Simulation summary

AlB$_3$N$_2$P$_2$ (space group No. 160), pressure: 6 GPa | LAK | calculated band gap: 1.32 eV
Hf2Ge (space group I4/mcm) | RPBE | calculated band gap: 0.00 eV; vs experiment: band gap 0 eV (metallic, no gap)
cubic zirconia | HSE06@PBE | calculated band gap: 5.42 eV; vs experiment: band gap 5.8 eV (cubic fluorite, indirect)
Mo$_2$W$_2$Se$_3$STe$_4$, freestanding sheet | DFT (PBE) | calculated band gap: 1.31 eV
MoZrSr$_3$O$_7$ (space group No. 107) | r2SCAN meta-GGA | calculated band gap: 0.00 eV
NiMnTe$_2$ (space group No. 164) | DFT (PBE) | calculated band gap: 0.00 eV
MoRuN$_2$ (space group No. 166) | optB88-vdW | calculated band gap: 0.00 eV
Au2WS4 (space group P-42m), -3% uniaxial strain along [110] | GW (G₀W₀@PBEsol) | calculated band gap: 1.18 eV
Fe$_4$AsPCl$_2$ (space group No. 99), FM ordering | vdW-DF-cx | calculated band gap: 0.00 eV
ScRbH$_4$ (space group No. 119) | DFT (PBE) | calculated band gap: 0.98 eV
MoSeTe, sheet | HSE06 hybrid DFT | calculated band gap: 1.76 eV
PdCo$_5$ (space group No. 155), under uniaxial strain of -3% in the [1-100] direction, other dimensions fixed | DFT (PBEsol) | calculated band gap: 0.00 eV
Sn2W2S7Se (space group Pm) | PBE+D3(BJ) | calculated band gap: 0.00 eV
In2Al5P7 (space group I-4m2), on the lattice of In2Al5As7 | DFT (PBEsol) | calculated band gap: 1.37 eV
AlB2-type titanium diboride | vdW-DF-cx | calculated band gap: 0.00 eV; vs experiment: band gap 0 eV (a metal, no gap)
In$_2$Hg$_3$S$_6$ (space group No. 156) | HSEsol | calculated band gap: 0.18 eV
NaLaZr2O6 (space group Pmm2) | DFT (PBE) | calculated band gap: 3.50 eV
cubic BiRb$_3$, [110] axis strained uniaxially by -1.6% | DFT (PBEsol) (remark: doubtful: the gap is so narrow that the bands may be crossed or inverted) | calculated band gap: 0.05 eV
In$_2$NAs (space group No. 31), biaxially strained by +2.4% in the (001) plane | TPSS | calculated band gap: 0.00 eV
CaAg$_2$NI (space group No. 123), at the lattice parameters of Na$_2$CaNI | optB86b-vdW | calculated band gap: 0.00 eV
anatase (titanium dioxide), [001] axis strained uniaxially by +1.2% | TPSS | calculated band gap: 2.26 eV; vs experiment: unstrained TiO2 (anatase, I41/amd): band gap 3.29 eV
Sn$_2$SrSb$_2$ (space group No. 164) | HSE06 hybrid DFT | calculated band gap: 0.00 eV
CdZn$_2$Se$_3$ (space group No. 36) | DFT-LDA | calculated band gap: 0.81 eV
AuCd (space group P-6m2) | TPSS | calculated band gap: 0.00 eV
FeKSe$_2$ (space group No. 15), +2% (001) biaxial strain, out-of-plane dimension fixed | r2SCAN meta-GGA | calculated band gap: 1.14 eV
InGaAlN3 (space group Cc), +2.4% biaxial strain in the (100) plane | HSE06@PBE | calculated band gap: 2.51 eV
titanium orthosilicate (space group No. 65), [100] axis strained uniaxially by +0.8% | HSE06 hybrid DFT | calculated band gap: 2.65 eV
NbTaNa$_2$O$_6$ (space group No. 123) | r2SCAN meta-GGA | calculated band gap: 2.13 eV
wurtzite CuCl (space group P63mc) | DFT (PBEsol) | calculated band gap: 0.59 eV; vs experiment: CuCl (sphalerite, F-43m): band gap 3.4 eV (4.2 K, direct)
ordered ZnS$_{0.6}$Se$_{0.4}$ (space group No. 160), biaxially strained by +3% in the (10-10) plane | mBJ | calculated band gap: 2.73 eV
Ti2SiPb (space group P-6m2) | rev-vdW-DF2 | calculated band gap: 0.00 eV
rutile-type silica, [100] axis strained uniaxially by -3% | HSE06@PBE | calculated band gap: 7.74 eV; vs experiment: unstrained SiO2 (P42/mnm): optical gap 8.75 eV (single crystal, 290 K, optical absorption threshold)